Computed values

r²SCAN+rVV10 gives HNaO4U (#160) a volume of 11 Å³/atom.
r2SCAN meta-GGA gives Ca2SiO4 (Fd-3m) a calculated band gap of 2.8 eV.
DFT (PBE) predicts that Br4Cl8K3Mn3 (#2) has a magnetic moment of 0.7 μB/atom.
HSE06 hybrid DFT gives LaLuO3 (#156) a calculated least direct gap of 5.95 eV. Experiment gives LaLuO3 (Pnma) an optical gap of 5.6 eV (at an unstated temperature, on a single crystal).
r2SCAN meta-GGA gives F2IrO (#15) a spin polarisation of a current along its best direction of 0.0 %, a largest altermagnetic splitting of 0.00 eV and a mean altermagnetic splitting of 0.000 eV.
r²SCAN+U gives CsNiO2 (#15) a volume of 22 Å³/atom.
r2SCAN meta-GGA predicts that NaAlS2 (I-42d) has a volume of 23 Å³/atom.
DD-RSH-CAM with spin-orbit coupling gives ilmenite-type MgO3Sn (#148) a calculated band gap of 6.0 eV. Experimentally, MgO3Sn (phase not stated) has an optical gap of 3.38 eV (film, direct allowed, spray-deposited from 1:1 Mg:Sn solution, annealed at 500 C, Tauc plot).
r2SCAN meta-GGA predicts that CuKMoS4 (#82) has a volume of 25 Å³/atom.
r2SCAN meta-GGA predicts that AlAs2MnNa (#115) has a largest atomic moment of 3.95 μB, a magnetisation of 0.00 T and a lead of parallel spins over the best other order of -226 meV per magnetic atom.
r2SCAN meta-GGA gives GdGePb8 (#63) a largest atomic moment of 7.14 μB, a magnetisation of 0.00 T, a size of the spin polarisation at Fermi level of 0.0 % and a lead of parallel spins over the best other order of -6 meV per magnetic atom.
HSE06 hybrid DFT predicts that NaSe (P-62m) has a magnetic moment of 0.0 μB/atom.
r²SCAN+rVV10 predicts that Gd2OSe2 (#62) has a formation energy of -2.8 eV/atom.
HSE06 hybrid DFT predicts that Cl8NbSi (#12) has a calculated least direct gap of 2.19 eV.
r2SCAN meta-GGA gives Au2CuKS2 (#12) a magnetic moment of 0.0 μB/atom.
r2SCAN meta-GGA gives antiperovskite Ca3OPb (#221) (ISPIN = 1) a volume of 23 Å³/atom. Experiment gives Ca3OPb (Pm-3m) a volume of 22.77 Å³/atom (diffraction).
HSE06 hybrid DFT gives Cs2NaTiF6 (Fm-3m) a calculated band gap of 3.3 eV.
r2SCAN meta-GGA predicts that KMg(CO3)(HCO3) (#1) has a density of 2.27 g/cm³, an energy above competing phases of 73 meV/atom and a cohesive energy of 5.20 eV/atom.
HSE06 hybrid DFT predicts that AlCuS4Sn (#82) has a calculated band gap of 2.3 eV.
G0W0 from r²SCAN gives Al2CN2Si (#186) a least direct gap by G0W0 from r2SCAN of 5.72 eV and an excess of the least direct gap over the band gap by G0W0 from r2SCAN of 0.63 eV.
r2SCAN meta-GGA gives O6PbTa2 (#162) a density of 8.44 g/cm³, an energy above competing phases of 32 meV/atom and a cohesive energy of 6.71 eV/atom.
r2SCAN meta-GGA predicts that CdCsP (#194) has a shear modulus of 20 GPa and a Young's modulus of 49 GPa.
r²SCAN+U gives Ca2Cl6Cr (#5) a density of 1.78 g/cm³ and an energy above competing phases of 24 meV/atom.
r²SCAN+rVV10 predicts that AlO4P (#2) has a density of 2.43 g/cm³, an energy above competing phases of 32 meV/atom and a cohesive energy of 5.97 eV/atom. Experiment gives AlO4P (berlinite, P3121) a density of 2.62 g/cm³ (298 K).
r2SCAN meta-GGA predicts that Na5S4Tl (#122) has a formation energy of -0.9 eV/atom.
r²SCAN+U+rVV10 gives F5FeZn (#15) a density of 4.19 g/cm³ and an energy above competing phases of 58 meV/atom.
DFT (PBE) gives ScTiZn2 (#225) a magnetic moment of 0.0 μB/atom.
r2SCAN meta-GGA gives CoNiTi4 (#123) a formation energy of -0.3 eV/atom.
vdW-DF3-opt2 predicts that Na3S5ScTi (#8) has a density of 2.77 g/cm³ and an energy above competing phases of 35 meV/atom.
r2SCAN meta-GGA predicts that ClCoO3Sr2 (#129) has a volume of 16 Å³/atom. Experimentally, ClCoO3Sr2 (P4/nmm) has a volume of 15.57 Å³/atom (diffraction).
r2SCAN meta-GGA gives Gd3Si2O6Cl5 (C2/m) (remark: the magnetic order is undecided) a magnetic moment of 0.0 μB/atom.
r2SCAN meta-GGA predicts that Br4CuFe (#112) has a density of 4.16 g/cm³, an energy above competing phases of -31 meV/atom and a cohesive energy of 2.95 eV/atom.